Crystal; Space group; System; Theory; Remark; Result; experiment
BaAl2Se4; I4/m, no. 87; in the BaFe2Se4 lattice; PBEsol; -; lowest optical phonon frequency at Γ (imaginary shown as negative) 60.70 cm^-1; -
L11 PdPt; R-3m; -; r2SCAN; -; bulk resistivity at room temperature 9.9 μΩ·cm; -
Al2IBr; C2/m, no. 12; in the Ga2IBr lattice; PET-OMat-S+D3(BJ) (machine-learned potential); without LO-TO splitting; highest phonon wavenumber at q = 0 (without LO–TO splitting) 513 cm^-1; -
SrCa3Mg6Ga2; R3m, no. 160; -; LDA; -; N(E) within ~0.4 eV of EF 0.630 states/eV per atom; -
Sc2RuCo; P4/mmm, no. 123; -; r2SCAN; -; bulk resistivity at room temperature 4.6 μΩ·cm; -
GaAl4P2As3; I-4m2, no. 119; +1.5% uniaxial deformation along [110]; PBEsol; -; static relative permittivity 11.7; -
Fe2BiSbO8; Immm, no. 71; -; PBEsol+U+SOC; "not the ground state; doubtful: it includes the strain energy of another functional's geometry"; ΔH_mix relative to FeBiO4 (Cmmm) and FeSbO4 (Cmmm) 5.683 meV/atom; -
Ge3Se2Te; P21/m, no. 11; -; BEEF-vdW; -; orientationally averaged effective hole mass (harmonic average) 0.169 mₑ; -
CuSiSbS; R3m, no. 160; in the CuSiAsS lattice; WC; doubtful: the gap is so narrow that the bands may be crossed or inverted; computed energy gap 0.13 eV; -
L10 MnPd; P4/mmm; +0.5% biaxial strain in the (001) plane; r2SCAN; -; V/N 14.9 Å³ per atom; unstrained MnPd (P4/mmm): volume = 14.84 Å³/atom (diffraction)
RbLiZnF6; P312, no. 149; in the RbLiHgF6 lattice; r2SCAN+SOC; doubtful: a missing or small moment may come from starting with too little spin, or none; N(E) within ~0.2 eV of EF 1.210 states/eV per atom; -
Mg7CdO8; Pmmm, no. 47; in the Mg7ZnO8 lattice; HSE06+BSE; -; "Eb (lowest direct exciton) 0.950 eV; index of refraction n at a wavelength of 589 nm accounting for electron-hole attraction 1.801"; -
BeCd3SeTe3; Cm, no. 8; -; HSE06; -; computed energy gap 1.65 eV; -
K2CdSiTe4; I-42m, no. 121; -; SCAN; -; V/N 33.1 Å³ per atom; -
Zr4IrGa; I422, no. 97; -; HSE06; -; N(E) within ~0.2 eV of EF 0.615 states/eV per atom; -
PbH4O2BrCl; Cm, no. 8; -; PBEsol; -; conduction-band effective mass 0.65 mₑ; -
Zr2Si2TeSe; P4mm, no. 99; -; HSE06; doubtful: it includes the strain energy of another functional's geometry; formation enthalpy -1.06 eV/atom; -
Co2FeAl; Fm-3m; -1% biaxial strain in the (001) plane; HSE06; -; V/N 11.4 Å³ per atom; -
CsYS2O8; P-3m1, no. 164; in the CsScS2O8 lattice; r2SCAN; -; static relative permittivity 5.6; -
AlBN2; Pmc21, no. 26; (100) plane strained biaxially by -1.2%; PBEsol; without LO-TO splitting; highest phonon wavenumber at q = 0 (without LO–TO splitting) 1037 cm^-1; -
HgMg3TeSe3; R3m, no. 160; -; LAK; -; conduction-band effective mass 0.18 mₑ; -
Pb3CdSSe3; Imm2, no. 44; (001) plane strained biaxially by +1%; rVV10; without LO-TO splitting; highest phonon wavenumber at q = 0 (without LO–TO splitting) 204 cm^-1; -
ScAg2In4; P4/mmm, no. 123; -; r2SCAN; -; "length of lattice vector a 4.666 Å; lattice parameter c 7.091 Å; crystal density 7.746 g/cm³; mean NN distance 2.894 Å"; -
Sc3InAl2N6; Pmmm, no. 47; -; DSH; -; computed energy gap 2.12 eV; -